Computed values

Cs2ZnZrSe4 (space group Fddd)
functional: HSE06
theoretical energy band gap: 3.45 eV

Na6ScTa3Si6O24 (space group P1)
functional: HSE06
theoretical energy band gap: 5.55 eV

In2SbP (space group I-42d)
functional: r2SCAN
theoretical energy band gap: 0.42 eV

AgIn3As2Te2 (space group C2)
functional: HSE06+D3
theoretical energy band gap: 0.66 eV

Sc3SnN2 (space group P63/mmc)
functional: HSE06
theoretical energy band gap: 0.00 eV

Bi3InSn2Se8 (space group C2/m)
functional: r2SCAN+rVV10
theoretical energy band gap: 0.46 eV

Rb2SrBr4 (space group Pbam)
functional: r2SCAN
theoretical energy band gap: 4.91 eV

Zn7BeTi8N16 (space group P1)
functional: r2SCANh
theoretical energy band gap: 3.36 eV

NiPo (space group P63/mmc)
functional: r2SCAN
theoretical energy band gap: 0.00 eV

LaMgH5 (space group Cmcm)
functional: HSE06
theoretical energy band gap: 2.43 eV

Y3Al4 (space group Cmcm)
functional: r2SCAN
theoretical energy band gap: 0.00 eV

Na6MnTe4 (space group P63mc)
functional: HSE06
theoretical energy band gap: 2.60 eV

KInO2 (space group R-3m), start: r²SCAN
functional: GW (G0W0 from r2SCAN)
theoretical energy band gap: 4.24 eV

CdZn4O5 (space group Cmc21)
functional: HSE06+D3
theoretical energy band gap: 2.14 eV

Sc2S (space group R-3m)
functional: r2SCAN+rVV10
theoretical energy band gap: 0.00 eV

Ca4Ti4O11 (space group P1)
functional: r2SCAN+rVV10
theoretical energy band gap: 0.00 eV

Zn8OsTa7O28 (space group P1)
functional: r2SCAN
theoretical energy band gap: 1.25 eV

HfMoSb4 (space group Cm)
functional: r2SCAN
theoretical energy band gap: 0.00 eV

CdGe2O5 (space group Cmcm)
functional: HSE06
theoretical energy band gap: 3.20 eV

RhZr7O16 (space group P1)
functional: HSE06
theoretical energy band gap: 2.09 eV

HfVO4 (space group C2/m)
functional: r2SCAN+U
theoretical energy band gap: 1.43 eV

Ag7InAl8S16 (space group I-4)
functional: G0W0 with spin-orbit coupling
theoretical energy band gap: 1.47 eV

Zr3GeO8 (space group P-43m)
functional: HSE06
theoretical energy band gap: 5.70 eV

Pd6Ag3Te (space group P21/m)
functional: HSE06
theoretical energy band gap: 0.00 eV

Li2SnN2 (space group I-42d)
functional: HSE06
theoretical energy band gap: 2.27 eV

Y16Al15CrO48 (space group P-1)
functional: r2SCAN0
theoretical energy band gap: 7.32 eV

Hf5GaSn3 (space group P63/mcm)
functional: r2SCAN
theoretical energy band gap: 0.00 eV

Ca2SnBr6 (space group R-3m)
functional: G0W0 with spin-orbit coupling
theoretical energy band gap: 3.87 eV

Li5TaO5 (space group C2/m), start: r²SCAN
functional: GW (G0W0 from r2SCAN)
theoretical energy band gap: 6.44 eV

Zn3WN4 (space group Pmn21)
functional: r2SCANh
theoretical energy band gap: 3.76 eV
expt.: band gap 4.0 eV (powder, diffuse reflectance)

SmGeO (space group R-3m)
functional: HSE06
remark: 4f levels left out
theoretical energy band gap: 1.32 eV

RbYZnS3 (space group Cmcm)
functional: r2SCAN+rVV10
theoretical energy band gap: 3.01 eV